Simulation summary

Sr3TeO4Br2 (Amm2) by r2SCAN → computed energy gap 3.9 eV
In2Al2Si3O10 (Fdd2) by r2SCAN+rVV10 → computed energy gap 3.8 eV
CsPbPSe4 (Pnma) by r2SCAN+rVV10 → computed energy gap 1.9 eV; vs observed: band gap 2.08 eV (orthorhombic)
cubic AuThSr3As3 (Pm-3m, No. 221) by r2SCAN → computed energy gap 1.1 eV
orthorhombic ZnCaK4O4 (I222, No. 23) by HSE06 → computed energy gap 3.7 eV
hexagonal RhYP (P63/mmc, No. 194) by r2SCAN → computed energy gap 0.0 eV
tetragonal ZnLa2BaO5 (I4/mcm, No. 140) by DD-r2SCANH with spin-orbit coupling → computed energy gap 5.5 eV; vs observed: optical gap 4.7 eV (roughly, from a Tauc plot for an indirect gap, at an unstated temperature, by diffuse reflectance, on a powder)
tetragonal PbGeF4 (P4/nmm, No. 129) by HSE06 → computed energy gap 4.8 eV
monoclinic Ba2GeTe4 (P21/m, No. 11) by r2SCAN → computed energy gap 0.8 eV
tetragonal Li2KPS4 (I-42m, No. 121) by r2SCAN → computed energy gap 2.8 eV
tetragonal RuTcTiSb (P4/nmm, No. 129) by r2SCAN+rVV10 → computed energy gap 0.0 eV
trigonal SrBaNH (P3m1, No. 156) by DD-r2SCANH with spin-orbit coupling → computed energy gap 3.0 eV